## GeH3Cl in Cmc21, under 1.5 GPa
PET-OMat-S+D3(BJ) (machine-learned potential) results
remark: without LO-TO splitting
maximum zone-center phonon frequency (no LO-TO splitting): 2172 cm-1

## CaWO4 in I41/amd
r²SCAN results
remark: without LO-TO splitting
maximum zone-center phonon frequency (no LO-TO splitting): 976 cm-1
experiment: CaWO4 (scheelite, I41/a): highest zone-centre phonon = 912 cm⁻¹ (single crystal, Raman, Ag mode)

## AgHS in Aem2, +1.5% biaxial strain in (100), no Poisson relaxation
DFT-LDA results
remark: doubtful: it relaxed to a cell whose proportions differ from the given one's by over 8%; without LO-TO splitting
maximum zone-center phonon frequency (no LO-TO splitting): 2160 cm-1

## SrPdAg4 in P-6m2, -3% biaxial strain in the (10-10) plane, other dimensions held
GGA-PBEsol results
remark: without LO-TO splitting
maximum zone-center phonon frequency (no LO-TO splitting): 245 cm-1

## NiAs-type ScTe, (11-20) plane strained biaxially by -2%
DFT-LDA results
remark: without LO-TO splitting
maximum zone-center phonon frequency (no LO-TO splitting): 248 cm-1

## SnGe3Si6 in Imm2, +3% biaxial strain in the (100) plane
r²SCAN results
remark: doubtful: differences from other cells or methods may come from unequal k-meshes, smearings or other settings; without LO-TO splitting
maximum zone-center phonon frequency (no LO-TO splitting): 460 cm-1

## KRb2BP2 in I4/mmm
r²SCAN results
remark: without LO-TO splitting
maximum zone-center phonon frequency (no LO-TO splitting): 1146 cm-1

## scheelite-type YVO4, (100) plane strained biaxially by -3%
r²SCAN results
remark: without LO-TO splitting
maximum zone-center phonon frequency (no LO-TO splitting): 873 cm-1
experiment: unstrained YVO4 (I41/a): highest zone-centre phonon = 829.4 cm⁻¹ (Raman scattering)

## KCaP in P4/nmm
GGA-PBEsol results
remark: without LO-TO splitting
maximum zone-center phonon frequency (no LO-TO splitting): 256 cm-1

## TiV3O6 in R3
GGA-PBEsol results
remark: doubtful; without LO-TO splitting
maximum zone-center phonon frequency (no LO-TO splitting): 611 cm-1

## Ca3MgPSbI2 in Pm
PET-MAD-S 1.6+D3(BJ) (machine-learned potential) results
remark: without LO-TO splitting
maximum zone-center phonon frequency (no LO-TO splitting): 295 cm-1

## KNa2BiBr6 in R3, (0001) plane strained biaxially by +0.8%
MACE-MPA-0 (machine-learned potential) results
remark: without LO-TO splitting
maximum zone-center phonon frequency (no LO-TO splitting): 156 cm-1

## GeTiO4 in Cc
r²SCAN+D3(BJ) results
remark: without LO-TO splitting
maximum zone-center phonon frequency (no LO-TO splitting): 1023 cm-1

## Zr3Pd4P4 in I-42m
HSE results
remark: without LO-TO splitting
maximum zone-center phonon frequency (no LO-TO splitting): 376 cm-1

## La2Ga2AlAs5 in I-4m2
r²SCAN results
remark: without LO-TO splitting
maximum zone-center phonon frequency (no LO-TO splitting): 333 cm-1

## CoNi2Ga in P4/mmm, uniaxial [001] strain of -2%
MACE-MPA-0 (machine-learned potential) results
remark: without LO-TO splitting
maximum zone-center phonon frequency (no LO-TO splitting): 249 cm-1